{"formula": "tetragonal SnGe3 (110) surface", "sg": "I-42d", "case": "hydrogen-terminated film, 6.3 Å thick", "xc": "r2SCAN+D3(BJ)+SOC", "VBM depth below vacuum [eV]": 4.71}
{"formula": "monoclinic YSeO3F (001) surface", "sg": "P21/c", "case": "t_film = 10.6 Å", "xc": "rSCAN", "VBM depth below vacuum [eV]": 7.66}
{"formula": "orthorhombic AlInAsSb (100) surface", "sg": "Pmn21", "case": "t_film = 19.5 Å", "xc": "DFT-PBEsol", "VBM depth below vacuum [eV]": 4.88}
{"formula": "tetragonal ThAsS (100) surface", "sg": "P4/nmm", "case": "t_film = 7.9 Å", "xc": "r2SCAN+SOC", "VBM depth below vacuum [eV]": 4.55}
{"formula": "orthorhombic GaInAs2 (010) surface", "sg": "Pmc21", "case": "t_film = 21.6 Å", "xc": "MGGAC", "VBM depth below vacuum [eV]": 5.39}
{"formula": "AgAlS2", "sg": "Pna21", "case": "(010) surface, 7.9 Å film", "xc": "DFT-PBEsol", "VBM depth below vacuum [eV]": 6.09}
{"formula": "Cu2Ba2O3", "case": "(100)-oriented slab, ~13 Å thick, indexed on the ordered crystal's axes, outermost Ba replaced by Pb", "xc": "HISS", "VBM depth below vacuum [eV]": 5.47}
{"formula": "trigonal BiCaKI6 (11-20) surface", "sg": "P312", "case": "t_film = 3.9 Å", "xc": "DFT-PBEsol", "VBM depth below vacuum [eV]": 6.08}
{"formula": "rhombohedral CaSrNF (11-20) surface", "sg": "R3m", "case": "t_film = 7.2 Å", "xc": "DFT (r2SCAN)", "VBM depth below vacuum [eV]": 2.58}
{"formula": "cubic RuMg2H6 (111) surface", "sg": "Fm-3m", "case": "t_film = 7.6 Å", "xc": "hybrid DFT (HSE06)", "VBM depth below vacuum [eV]": 6.11}
{"formula": "Cs2TeCl4I2", "sg": "I4/mmm", "case": "(101) surface, 12.5 Å film", "xc": "DFT-PBEsol", "VBM depth below vacuum [eV]": 5.76}
{"formula": "monoclinic BiSrO2Br (110) surface", "sg": "P21/m", "case": "t_film = 10.8 Å", "xc": "DFT (LDA)", "VBM depth below vacuum [eV]": 6.26}
{"formula": "monoclinic SnSe3 (100) surface", "sg": "P21/m", "case": "t_film = 5.6 Å", "xc": "DFT (r2SCAN)", "VBM depth below vacuum [eV]": 5.05}
{"formula": "trigonal ZnPbTe2", "sg": "P3m1", "case": "two-dimensional (2D) nanosheet, 2-layer-thick film", "xc": "r2SCAN+D3(BJ)", "remark": "doubtful", "VBM depth below vacuum [eV]": 5.37}
{"formula": "monoclinic Al2Ge2O7 (010) surface", "sg": "P21/c", "case": "t_film = 9.6 Å", "xc": "DFT (r2SCAN)", "VBM depth below vacuum [eV]": 8.08}
{"formula": "hexagonal MgCsI3 (10-10) surface", "sg": "P63/mmc", "case": "t_film = 21.1 Å", "xc": "DFT (LDA)", "VBM depth below vacuum [eV]": 5.47}
{"formula": "monoclinic CdMg5S6 (010) surface", "sg": "C2/m", "case": "t_film = 5.5 Å", "xc": "DFT (LDA)", "VBM depth below vacuum [eV]": 4.62}
{"formula": "cubic HfNH (110) surface", "sg": "F-43m", "case": "t_film = 10.4 Å", "xc": "hybrid DFT (HSE06)", "VBM depth below vacuum [eV]": 5.03}
{"formula": "triclinic Bi2RbBr7 (110) surface", "sg": "P-1", "case": "t_film = 12.7 Å", "xc": "DFT (LDA)", "VBM depth below vacuum [eV]": 5.59}
{"formula": "monoclinic Zn2MgO3 (010) surface", "sg": "Cc", "case": "t_film = 9.6 Å", "xc": "BEEF-vdW", "VBM depth below vacuum [eV]": 5.87}
{"formula": "monoclinic ZnSb2 (001) surface", "sg": "P21/c", "case": "t_film = 4.3 Å", "xc": "hybrid DFT (HSE06)", "VBM depth below vacuum [eV]": 5.21}
{"formula": "tetragonal GaLaSrO4 (100) surface", "sg": "I4mm", "case": "t_film = 9.6 Å", "xc": "HSE12", "VBM depth below vacuum [eV]": 5.57}
{"formula": "orthorhombic TiO2 (001) surface", "sg": "Pnma", "case": "t_film = 4.5 Å", "xc": "DFT-PBEsol", "VBM depth below vacuum [eV]": 6.43, "expt.": "TiO2 (P42/mnm): ionisation energy 7.36 eV (single crystal, (001) face, photoelectron spectroscopy)"}
{"formula": "tellurobismuthite (Bi2Te3)", "case": "two-dimensional (2D) nanosheet, 1-layer", "xc": "rev-vdW-DF2", "VBM depth below vacuum [eV]": 5.59, "expt.": "Bi2Te3 (R-3m): ionisation energy 5.3 eV (photoemission threshold)"}
{"formula": "monoclinic In5P2As2Sb (010) surface", "sg": "Cm", "case": "t_film = 4.3 Å", "xc": "DFT (r2SCAN)", "VBM depth below vacuum [eV]": 5.36}
{"formula": "monoclinic TiAl2SrO6 (100) surface", "sg": "C2/c", "case": "t_film = 7.8 Å", "xc": "TM", "VBM depth below vacuum [eV]": 6.93}
{"formula": "TiMo2S5Se", "sg": "Cm", "case": "sheet, 2 layers", "xc": "DFT (r2SCAN)", "remark": "doubtful", "VBM depth below vacuum [eV]": 6.09}
{"formula": "tetragonal Li2O (001) surface", "sg": "P42/mnm", "case": "t_film = 4.6 Å", "xc": "r2SCAN+D4", "VBM depth below vacuum [eV]": 4.92}
{"formula": "orthorhombic AuScBaTe3 (110) surface", "sg": "Cmcm", "case": "t_film = 8.3 Å", "xc": "DFT-PBEsol", "VBM depth below vacuum [eV]": 4.35}
{"formula": "β-SrCN2", "sg": "R-3m", "case": "(10-10) surface, 4.6 Å film", "xc": "DFT-PBEsol", "VBM depth below vacuum [eV]": 4.27}
{"formula": "monoclinic SnPdSe4", "sg": "P2/m", "case": "two-dimensional (2D) nanosheet, 2-layer-thick film", "xc": "r2SCAN+D3(BJ)", "VBM depth below vacuum [eV]": 5.77}
{"formula": "In4S5Br", "case": "two-dimensional (2D) nanosheet, near configuration", "xc": "hybrid DFT (HSE06)", "remark": "doubtful", "VBM depth below vacuum [eV]": 5.54}